First-principles data

Within r2SCAN meta-GGA, Cd3Se2Te (#156) (-1.5% isotropic strain within the (0001) plane) (remark: without LO-TO splitting) is found to have a highest optical phonon frequency at Γ of 199 cm^-1. Within DFT (PBEsol), Ca4PCl5 (#12) (remark: without LO-TO splitting) is found to have a highest optical phonon frequency at Γ of 294 cm^-1. Within r2SCAN meta-GGA, CsScC2S6 (#148) (same cell size and shape as CsAlC2S6) (remark: without LO-TO splitting) is found to have a highest optical phonon frequency at Γ of 920 cm^-1. intermetallic TaIr5 (#65) (+1.5% isotropic strain within the (001) plane) was studied in HSE06 hybrid DFT (remark: without LO-TO splitting), where its highest optical phonon frequency at Γ equals 209 cm^-1. intermetallic SrCo2In2 (#139) was studied in SevenNet-0 (machine-learned potential) (remark: without LO-TO splitting), where its highest optical phonon frequency at Γ equals 200 cm^-1. Within HSE06 hybrid DFT, niobium silicide (Nb2Si) (#140) (remark: without LO-TO splitting) is found to have a highest optical phonon frequency at Γ of 428 cm^-1. Within rigid-ion Morse (force field), Ca2Si3O8 (#12) (remark: doubtful: it relaxed to a cell whose proportions differ from the given one's by over 8%; without LO-TO splitting) is found to have a highest optical phonon frequency at Γ of 955 cm^-1. Within r2SCAN meta-GGA, MnMoAl (P4/nmm) (remark: without LO-TO splitting) is found to have a highest optical phonon frequency at Γ of 358 cm^-1. Within r2SCAN meta-GGA, Mo2GaC MAX phase (-1% isotropic strain within the (0001) plane) (remark: without LO-TO splitting) is found to have a highest optical phonon frequency at Γ of 629 cm^-1. Within SevenNet-l3i5 (machine-learned potential), iron nickel phosphide (FeNiP) (#129) (remark: without LO-TO splitting) is found to have a highest optical phonon frequency at Γ of 460 cm^-1. InN (F-43m) (-4.5% biaxial strain in the (110) plane) was studied in SevenNet-l3i5 (machine-learned potential) (remark: without LO-TO splitting), where its highest optical phonon frequency at Γ equals 460 cm^-1. In the lab, InN (F-43m) shows a highest zone-centre phonon of 457 cm⁻¹ (film, Raman scattering). Within HSE06 hybrid DFT, intermetallic Zr2CrFe3 (#166) (remark: not the ground state; doubtful; without LO-TO splitting) is found to have a highest optical phonon frequency at Γ of 328 cm^-1.